We ran DFT-HSE06 on ZrNb₂Mn in #71 and found that its volume is 17.1 Å³/atom.
We ran DFT-HSE06 on Sn₂PbSi in #122 and found that its volume is 32.0 Å³/atom.
When RhPtNiAl₃ in #156 (under biaxial strain of -1.5% in the (0001) plane) is calculated with MACE-MPA-0 (machine-learned potential), the volume is 13.3 Å³/atom.
We ran MACE-MPA-0 (machine-learned potential) on TiFe₂Cr in #123 and found that its volume is 12.3 Å³/atom.
We ran vdW-DF-cx on Rb₂NaMgF₆ in #225 and found that its volume is 15.8 Å³/atom.
We ran PET-OMat-S (machine-learned potential) on LaLu₄AgS₈ in #160 and found that its volume is 25.6 Å³/atom.
We ran GFN1-xTB (tight binding) on Ga₄PAs₂Sb in #82 (uniaxial [110] strain of -1%) and found that its volume is 24.6 Å³/atom.
We ran DFT-PBEsol on Be4Se3O in P-43m (+1% uniaxial strain along [110]) and found that its volume is 14.0 Å³/atom.
When AgFeS2 in I-4 is calculated with DFT-HSE06, the volume is 21.4 Å³/atom. When AgFeS2 (I-42d) is measured, the volume is 20.62 Å³/atom (diffraction).
We ran DFT-PBEsol on Sn2AsSe in R-3m and found that its volume is 24.6 Å³/atom.
When Ru2CuAl3 in P4/mmm is calculated with DFT-PBEsol, the volume is 13.1 Å³/atom.
We ran r²SCAN+D4 on CaZn₃SSe₃ in #156 and found that its volume is 24.2 Å³/atom.
We ran DFT (LDA) on MgHfCoGa in #216 and found that its volume is 15.0 Å³/atom.
When cesium hexachloroantimonate in #148 (under biaxial strain of -2.4% in the (0001) plane) is calculated with DFT-r2SCAN, the volume is 29.6 Å³/atom.
When InGa₂Al₂As₅ in #44 is calculated with AM05, the volume is 23.9 Å³/atom.
When ScSbSeTe₂ in #12 is calculated with r²SCAN+rVV10, the volume is 30.1 Å³/atom.
When Sc₃IrRuTl in #139 is calculated with PET-OMat-S (machine-learned potential), the volume is 18.9 Å³/atom.
When Ga₂Al₂PSb₃ in #8 is calculated with PET-OMat-S (machine-learned potential), the volume is 27.5 Å³/atom.
When ordered In₀.₅Ga₀.₅At₃ in #5 is calculated with BEEF-vdW, the volume is 47.5 Å³/atom.
When BeHg₂STe₂ in #156 is calculated with DFT-PBEsol, the volume is 27.4 Å³/atom.
We ran DFT-PBEsol on Hf₂N₂Se in #164 and found that its volume is 14.6 Å³/atom.
When chalcopyrite silver aluminum selenide (uniaxial [100] strain of +2%) is calculated with DFT-r2SCAN, the volume is 24.7 Å³/atom. In experiments on unstrained AgAlSe2 (I-42d), the volume is 23.83 Å³/atom (diffraction).
When MnIr2 in Cmmm (+3.6% uniaxial strain along [010]) is calculated with DFT (LDA) (remark: doubtful), the volume is 13.1 Å³/atom.
When matlockite-type SrFBr in P4/nmm is calculated with DFT-r2SCAN, the volume is 22.0 Å³/atom.